1. Y2Ni3InGe4 (space group P-4m2): r2SCAN formation energy -0.6 eV/atom
2. monoclinic Y2Ge3Si2 (space group #12): PBEsol formation energy -0.5 eV/atom
3. tetragonal Mg2GeO4 (space group #139): LDA formation energy -2.3 eV/atom
4. Y2Cu2Ge (space group Cmmm): SevenNet-0 (machine-learned potential) formation energy -0.5 eV/atom
5. orthorhombic Ni3B2 (space group #74): r2SCAN formation energy 0.0 eV/atom
6. SrPd5 (space group F-43m): PBEsol formation energy -0.2 eV/atom
7. Ni6In2SnSb (space group P-6m2): PBEsol formation energy -0.2 eV/atom
8. double perovskite Sr2FeNbO6 (space group #87): optPBE-vdW (remark: not the ground state; doubtful) formation energy -2.8 eV/atom
9. orthorhombic Ta2Se5 (space group #65): SevenNet-l3i5 (machine-learned potential) formation energy -0.4 eV/atom
10. tetragonal Pb3RuFe2O9 (space group #123): PBEsol formation energy -1.2 eV/atom
11. tetragonal SnPb3S2SeTe (space group #107): r2SCAN formation energy -0.5 eV/atom
12. Mg2MnCdSeTe3 (space group Pm): PBEsol (remark: not the ground state) formation energy -0.5 eV/atom
13. trigonal Ca6SO2I6 (space group #162): r2SCAN+D3(BJ) formation energy -2.3 eV/atom
14. orthorhombic LaGeNO2 (space group #51): PBEsol formation energy -1.9 eV/atom
15. trigonal SrCuTeO6 (space group #163): SevenNet-l3i5 (machine-learned potential) formation energy -1.3 eV/atom
16. orthorhombic BiSbO2Se (space group #65): PBEsol formation energy -1.0 eV/atom
17. cubic Ti3Al (space group #223): r2SCAN+D3(BJ)-ATM formation energy -0.2 eV/atom; vs measured: Ti3Al (P63/mmc): formation enthalpy = -0.26 eV/atom
18. Ca2Co3Cd (space group R-3m): LDA formation energy 0.1 eV/atom
19. rhombohedral HfZrVSe6 (space group #146): HSE06+D3(BJ) (remark: doubtful: it includes the strain energy of another functional's geometry) formation energy -1.2 eV/atom
20. tetragonal CrPt4CoP (space group #123): HSE06 (remark: doubtful: it includes the strain energy of another functional's geometry) formation energy -0.5 eV/atom
21. trigonal Hf2Ni4ZnAl (space group #164): PBEsol formation energy -0.5 eV/atom
22. orthorhombic CaLaGaSi (space group #38): HSE06 formation energy -0.7 eV/atom
23. triclinic As5P3 (space group #1), P1 site ordering, fraction of unlike pairs = 42%: rVV10 formation energy 0.0 eV/atom
24. tetragonal Ca2ScO3F (space group #129): r2SCAN formation energy -3.6 eV/atom
25. orthorhombic Zr5In3 (space group #65): PET-OMAD-S (machine-learned potential) formation energy -0.3 eV/atom
26. cubic Y3TiN (space group #221): PBEsol formation energy -0.5 eV/atom
27. CsCl-type CuTi: LDA (remark: doubtful: it includes the strain energy of another functional's geometry) formation energy 0.0 eV/atom; vs measured: CuTi (P4/nmm): formation enthalpy = -19.2 kJ/mol (powder, high-temperature calorimetry)
28. epsilon-NbN (space group #194): PET-OMat-S (machine-learned potential) formation energy -0.9 eV/atom; vs measured: NbN (phase not stated): formation enthalpy = -59 kcal/mol (298 K)
29. rhombohedral Cs4Cu4Tl4BiSb3 (space group #160): PBEsol formation energy -0.2 eV/atom
30. TaRh2Al (space group P4/mmm): r2SCAN formation energy -0.9 eV/atom
31. monoclinic Ba2Cu2Te2Se (space group #12): PET-OMat-S (machine-learned potential) formation energy -1.0 eV/atom
32. cubic Ta7Ir (space group #200): SevenNet-0 (machine-learned potential) formation energy -0.2 eV/atom